How well do first-principles methods describe Ba2GaGeN (P21/m)?

Volume: measured: 26.90 Å³/atom (diffraction) | calculated: r2SCAN 27.04 Å³/atom; r2SCAN+rVV10 26.58 Å³/atom; PBE 27.44 Å³/atom; HSE06 27.01 Å³/atom